First-principles data

Q: What does v2-sregTM give for CdCoOS in P4/nmm?
A: The density of states within about 0.2 eV of the Fermi level is 0.241 states/eV per atom, the spin polarisation near the Fermi level is 30.65 % and the largest spin moment on one atom is 0.690 μB.

Task: estimate the r²SCAN-L result for CrB-type tantalum monoboride (under +4.5% shear between [100] and [010]).
Answer: density of states within about 0.2 eV of the Fermi level 0.209 states/eV per atom, mean Fermi velocity 6.460 10⁵ m/s, energy relative to the unstrained cell 17.20 meV/atom and shear stress 10.89 GPa

Q: What does r2SCAN give for Hf2CuH2 in I4/mmm?
A: The density of states within about 0.2 eV of the Fermi level is 0.608 states/eV per atom, the Drude plasma energy (mean over directions) is 4.198 eV, the Drude plasma energy (in the basal plane) is 4.221 eV, the Drude plasma energy (along c) is 4.152 eV, the resistivity times mean free path, ρλ (mean over directions) is 10.54 10⁻¹⁶ Ω m² and the resistivity times mean free path, ρλ (in the basal plane) is 10.13 10⁻¹⁶ Ω m².

Q: What does HSE06 give for NbRhPtZn in I-4m2?
A: The density of states within about 0.2 eV of the Fermi level is 0.186 states/eV per atom and the mean Fermi velocity is 3.708 10⁵ m/s.

Q: What does HSE06 give for titanium monoboride in Pnma?
A: The density of states within about 0.2 eV of the Fermi level is 0.334 states/eV per atom.

Task: estimate the LDA result for BaZnGeSi2 in I-4m2.
Answer: density of states within about 0.2 eV of the Fermi level 0.363 states/eV per atom

Task: estimate the vdW-DF-cx result for WInO4 in Cmmm.
Answer: density of states within about 0.2 eV of the Fermi level 0.215 states/eV per atom, shear modulus (Hill average) 70.04 GPa, Young's modulus (Hill average) 187.0 GPa, Poisson's ratio (Hill average) 0.335, longitudinal speed of sound in a polycrystal 5.884 km/s and transverse speed of sound in a polycrystal 2.930 km/s

Task: estimate the r²SCAN+SOC result for Cu2Sn2AsBiSb2 in C2.
Answer: density of states within about 0.2 eV of the Fermi level 0.146 states/eV per atom

Task: estimate the BEEF-vdW result for La2InTe in Cmcm.
Answer: density of states within about 0.2 eV of the Fermi level 0.862 states/eV per atom

Task: estimate the LDA result for AuSn2 in Pnnm.
Answer: density of states within about 0.2 eV of the Fermi level 0.344 states/eV per atom

Task: estimate the LDA result for Hf3S2Se3Te in P3m1.
Answer: density of states within about 0.2 eV of the Fermi level 0.180 states/eV per atom

Q: What does r2SCAN give for SrCaAu2Sn2 in P-3m1?
A: The density of states within about 0.2 eV of the Fermi level is 0.300 states/eV per atom, the Drude plasma energy (mean over directions) is 3.671 eV, the Drude plasma energy (in the basal plane) is 3.862 eV, the Drude plasma energy (along c) is 3.257 eV, the resistivity times mean free path, ρλ (mean over directions) is 26.50 10⁻¹⁶ Ω m² and the resistivity times mean free path, ρλ (in the basal plane) is 25.07 10⁻¹⁶ Ω m².

Q: What does HISS give for Ca2Sb in P4/nmm?
A: The density of states within about 0.2 eV of the Fermi level is 0.793 states/eV per atom.

Task: estimate the r2SCAN result for Nb6WAl in Cmmm.
Answer: density of states within about 0.2 eV of the Fermi level 0.755 states/eV per atom

Task: estimate the LDA result for LaRh2P2 in I4/mmm.
Answer: density of states within about 0.2 eV of the Fermi level 0.718 states/eV per atom

Q: What does HSE06 give for In2GaBSb2As2 in Pmm2 (cell parameters taken from In2GaBSb2P2)?
A: The density of states within about 0.2 eV of the Fermi level is 0.036 states/eV per atom.

Q: What does HSE06 give for BaPtInSn2 in Imm2 (under biaxial strain of +1.6% in the (001) plane)?
A: The density of states within about 0.2 eV of the Fermi level is 0.350 states/eV per atom, the energy relative to the unstrained cell is 3.375 meV/atom and the mean in-plane stress, positive in tension is 1.314 GPa.

Task: estimate the HSE06 result for RhCoPd2As2 in P-4m2.
Answer: density of states within about 0.2 eV of the Fermi level 0.129 states/eV per atom

Q: What does r2SCAN give for Sc2MoAl5 in I4mm?
A: The density of states within about 0.2 eV of the Fermi level is 0.432 states/eV per atom.

Task: estimate the mBEEF result for SrAu4Sb in F-43m.
Answer: density of states within about 0.2 eV of the Fermi level 0.334 states/eV per atom

Q: What does PBEsol give for MoAlB4 in P6/mmm (uniaxially strained by -2.4% along [1-100], zero transverse strain)?
A: The density of states within about 0.2 eV of the Fermi level is 0.364 states/eV per atom, the energy relative to the unstrained cell is 9.487 meV/atom and the uniaxial stress, positive in tension is -15.14 GPa.

Task: estimate the PBEsol result for Ba2ScZrO6 in Fm-3m.
Answer: density of states within about 0.2 eV of the Fermi level 0.728 states/eV per atom, shear modulus (Hill average) 77.19 GPa, Young's modulus (Hill average) 195.9 GPa, elastic constant C11 274.8 GPa, elastic constant C12 74.74 GPa and elastic constant C44 64.84 GPa

Task: estimate the r²SCAN+SOC result for AuCu in Pmmn (remark: doubtful: it relaxed to a cell whose proportions differ from the given one's by over 8%).
Answer: density of states within about 0.2 eV of the Fermi level 0.258 states/eV per atom and mean Fermi velocity 10.04 10⁵ m/s

When unstrained Ag (Fm-3m) is measured, the plasma energy is 8.9 eV (Drude fit to optical data), the plasma energy is 9 eV and the plasma energy is 9.01 eV.
Q: What does PBEsol give for 3C-elemental silver (under uniaxial strain of +0.8% in the [111] direction)?
A: The density of states within about 0.2 eV of the Fermi level is 0.263 states/eV per atom, the mean Fermi velocity is 14.17 10⁵ m/s, the Drude plasma energy (mean over directions) is 9.172 eV, the Drude plasma energy (in the basal plane) is 9.183 eV, the Drude plasma energy (along c) is 9.151 eV and the resistivity times mean free path, ρλ (mean over directions) is 8.407 10⁻¹⁶ Ω m².